First-principles data

Measurements on Ga0.5In0.5As (alloy) find a band gap of 0.8 eV (polycrystal, 100 K, direct, n = 5e16 to 2.5e18 cm-3, photoconductivity). With DFT (LDA), we obtain for InGaAs2 in Amm2 a computed electronic band gap of 0.00 eV.
With DFT-PBE, we obtain for Bi on the Sb site (Bi_Sb) in CaMn2Sb2 in P-3m1 (substitution level 1/12) a total spin moment ms of the cell of 0.056 Bohr magnetons and a largest single-site spin moment (m_max) of 3.876 Bohr magnetons.
With DFT-PBE, we obtain for the (001) surface of NaCl-type YSb (18.6 Å thick layer) a near-Fermi-level density of states (DOS, window half-width ≈ 0.2 eV) of 0.119 states/eV per atom.
With PBE+D3(BJ), we obtain for the (11-20) surface of PbSiC2 in P3m1 (6.8 Å film) (remark: doubtful: it includes the strain energy of another functional's geometry) a surface formation energy of 1.26 J/m2.
Calculations on the (010) surface of TaWO4 in Cmmm (14.2 Å film) with DFT (LDA) yield a work function Φ of 5.30 eV.
With PET-OMat-S (machine-learned potential), we obtain for a neutral Si vacancy (site 10 of 11) in Ge3Si11 in Cm (56-atom cell, Ge-rich) an E_form of 3.37 eV.
With DFT-PBE, we obtain for a neutral vacancy on the Sn sublattice (V_Sn) (site 2 of 2) in MgZnSn2O6 in R3 (periodic cell with 40 atoms) an average nearest-neighbor outward relaxation at the defect site of 0.237 Å and a greatest distance moved by any host atom of 0.327 Å.
Calculations on Si7P in R-3m (close pair) with MACE-MPA-0 (machine-learned potential) yield a defect pairing energy (negative when pairing is favourable) of 0.370 eV.
Calculations on a two-dimensional structure of W2MoS3Se3 in Cm (layer count 1) with DFT-HSE06 (remark: doubtful) yield a valence band maximum below the vacuum level of 5.70 eV.
With rev-vdW-DF2, we obtain for Fe substituting for Mo (next to 6 Te) in Mo2SeTe3 in P3m1 (under -2.25% of biaxial strain in the (0001) plane, 1 in 8) an a-axis length of 3.362 Å, a length of lattice vector c of 14.02 Å, an average distance from the dopant site to its 6 nearest neighbors of 2.640 Å and a volume change per atom of -0.177 %.
Calculations on Sn substituting for Nb (site 4 of 5) in Zr2TaNb5N5 in Pmm2 (1 in 10) with r²SCAN+SOC (remark: doubtful: it includes the strain energy of another functional's geometry) yield a substitution energy of 3.99 eV.
In experiments on LaAlO3 (R-3c), the C11 is 337 GPa (Brillouin scattering and ultrasound), the C12 is 151 GPa (Brillouin scattering and ultrasound), the C13 is 93 GPa (Brillouin scattering and ultrasound) and the C33 is 411 GPa (Brillouin scattering and ultrasound). With DFT-PBEsol, we obtain for rhombohedral LaAlO3 in R-3c a G_VRH of 65.35 GPa, a Young's modulus E in the Hill approximation of 176.5 GPa, a single-crystal elastic constant C11 of 305.4 GPa, a single-crystal elastic constant C12 of 179.6 GPa, a single-crystal elastic constant C13 of 97.09 GPa and a single-crystal elastic constant C33 of 407.6 GPa.
Experimentally, Ag2F (P-3m1) has a = 2.99, c = 5.71 Å (CdI2 type (C6)). With DFT-PBE, we obtain for silver subfluoride (Ag2F) an a-axis length of 3.045 Å and a length of lattice vector c of 5.779 Å.
With PBE+D3, we obtain for the (100) surface of Ga2InAsSb2 in I-4m2 (8.3 Å thick layer) (remark: doubtful: it includes the strain energy of another functional's geometry) a surface formation energy of 0.55 J/m2.
Calculations on the (010) surface of SnGe2N4 in P21/m (4.8 Å thick layer) with HSE06@PBE yield a valence band maximum below the vacuum level of 6.67 eV.
Calculations on Au on the Mg site (Au_Mg) in MgCdSnSiO6 in R3 (substitution level 1/4) with DFT (LDA) yield a total spin moment ms of the cell of 0.999 Bohr magnetons and a largest single-site spin moment (m_max) of 0.490 Bohr magnetons.